Calculated properties

We ran DFT (r2SCAN) on YSc4InN6 (space group #8) and found that its lattice parameter a is 16.82 angstrom, its lattice constant b is 3.257 angstrom and its lattice parameter c is 5.638 angstrom.

When SnSi3Ge4 (space group #215) is calculated with DFT (r2SCAN), the lattice parameter a is 5.686 angstrom.

When a Bi substitutional on Ge (site 1 of 2) in SnGe3Se8 (space group #81) (substituted fraction x = 1/6) is calculated with PW91 (remark: doubtful), the total magnetic moment per cell is 0.332 μB and the highest spin magnetic moment among all atomic sites is 0.066 μB.

We ran DFT (LDA) on the (010) face of ZrTi3N4 (space group #12) (d_slab = 6.1 Å) (remark: doubtful: it includes the strain energy of another functional's geometry) and found that its surface formation energy is 3.2 J/m2.

When GaAl4As2P3 (space group #1) is calculated with DFT-PBEsol, the average volume per atom is 21 Å³/atom.

When the (100) face of α-tungstic oxide (space group #130) (d_slab = 13.1 Å) is calculated with DFT (r2SCAN), the valence band maximum below the vacuum level is 9.0 eV.

We ran HSE06@PBE on WMoSe2Te2 (space group P3m1) (remark: doubtful: the step to a band edge, which was taken from another method's bands, may not hold here) and found that its calculated widest DOS gap near the Fermi level EF is 1.005 eV and its calculated electronic gap between occupied and empty levels is 1.005 eV.

When the (111) surface of LuGa3 (space group Pm-3m) (9.6 Å film) is calculated with DFT (r2SCAN), the workfunction is 4.1 eV.

We ran DFT-PBE on CoCu2 (space group #139) and found that its enthalpy of formation is 0.1 eV/atom.

When a Se substitutional on Cl in Ba2PCl (space group #166) (substituted fraction x = 1/7) is calculated with DFT-PBEsol, the total magnetic moment per cell is 0.998 μB and the highest spin magnetic moment among all atomic sites is 0.055 μB.

When a Ge substitutional on Sn (site 2 of 2) in Ag5NiSn2 (space group #25) (with 25% germanium) is calculated with DFT (LDA), the density of states within about 0.4 eV of the Fermi energy is 0.320 states/eV per atom.

We ran DFT-PBE on Pd2PtNi12 (space group #12) and found that its calculated E_gap is 0.0 eV.

Experiment gives TiO2 (rutile, P42/mnm) a mean surface energy of 2.2 J/m² (surface enthalpy). When the (110) face of titanium(IV) oxide-B (d_slab = 7.2 Å) is calculated with DFT-PBE, the surface formation energy is 0.5 J/m2.

When a sheet of MoReS4 (space group #12) (layer count 5) is calculated with PBE+D3(BJ), the workfunction is 4.4 eV.

When Sr2TiSnO6 (space group #87) is calculated with DFT-PBE, the average volume per atom is 13 Å³/atom.

We ran HSE06@PBE on a (110) film of mercury(II) telluride (approximately 14 Å thick, with Se on the outermost Te sites) and found that its valence band maximum below the vacuum level is 5.5 eV.

When the (110) face of B2 rubidium chloride (d_slab = 13.7 Å) is calculated with PBE+D3(BJ), the valence band maximum below the vacuum level is 5.5 eV.

Experimentally, Pd (Fm-3m) has a shear modulus of 46.15 GPa (cubic, 298 K), a Young's modulus of 117 GPa (99.5% purity), a C11 of 227.1 GPa (single crystal, 300 K), a C12 of 176.1 GPa (fcc), a C44 of 71.6 GPa (fcc) and a Poisson's ratio of 0.39 (polycrystal, 295 K). We ran EAM (force field) on palladium and found that its Hill shear modulus is 49.38 GPa, its Young's modulus E in the Hill approximation is 136.6 GPa, its C11 is 232.8 GPa, its C12 is 175.7 GPa, its C44 is 71.30 GPa and its VRH Poisson's ratio is 0.383.

When a neutral P vacancy (site 1 of 2) in Al4P3As (space group Amm2) (32-atom cell) is calculated with DFT (r2SCAN) (remark: doubtful), the total magnetic moment per cell is 0.333 μB and the highest spin magnetic moment among all atomic sites is 0.034 μB.

We ran MACE-MPA-0 (machine-learned potential) on DyLaRu6B3C (space group P-6m2) and found that its ω_max(Γ) of the simulation cell is 621.9 1/cm.

When the (001) face of NaCl-type lutetium(III) nitride (d_slab = 11.8 Å) is calculated with DFT (r2SCAN), the valence band maximum below the vacuum level is 3.5 eV.

We ran HSEsol on the (100) surface of InGaP2 (space group Pmn21) (6.0 Å film) and found that its CBM depth below vacuum is 4.2 eV.

When HfThSi2O8 (space group I-4m2) is calculated with DFT (LDA), the enthalpy of formation is -3.6 eV/atom.

When a sheet of GeBiSbTe4 (space group #160) (layer number N = 1) is calculated with MACE-MPA-0 (machine-learned potential) (remark: doubtful: it includes the strain energy of another functional's geometry), the enthalpy of formation is -0.2 eV/atom.

When LaAl2Ge2 (space group #164) is calculated with DFT-PBE, the density of states within about 0.2 eV of the Fermi energy is 0.375 states/eV per atom.

We ran AM05 on a Mo substitutional on Nb in HfNbC2 (space group #166) (substituted fraction x = 1/7) and found that its density of states within about 0.4 eV of the Fermi energy is 0.320 states/eV per atom.

We ran HSEsol on a Bi substitutional on Mo in 2H-molybdenum(IV) sulfide (space group #194) (substituted fraction x = 1/8) (remark: doubtful: the step to a band edge, which was taken from another method's bands, may not hold here) and found that its calculated electronic gap between occupied and empty levels is 0.000 eV.

When PtSeTe (space group #156) is calculated with PBE+D3(BJ), the lattice parameter a is 3.922 angstrom and the lattice parameter c is 4.912 angstrom.

Experimentally, bulk WS2 (3R, R3m) has a smallest direct gap of 2.06 eV (77 K, A exciton transition energy, exciton binding not added). We ran PBE0 on a sheet of 3R-tungsten(IV) sulfide (layer number N = 1) and found that its calculated direct band gap is 2.977 eV.

When Sc2PtLi (space group #225) is calculated with DFT-PBE, the average volume per atom is 18 Å³/atom.

When a sheet of HfSSe (space group #10) (layer count 2) is calculated with rev-vdW-DF2, the CBM depth below vacuum is 5.4 eV.

When the (100) surface of Ni2InSb (space group Pmn21) (5.8 Å film) is calculated with DFT-PBEsol, the workfunction is 4.6 eV.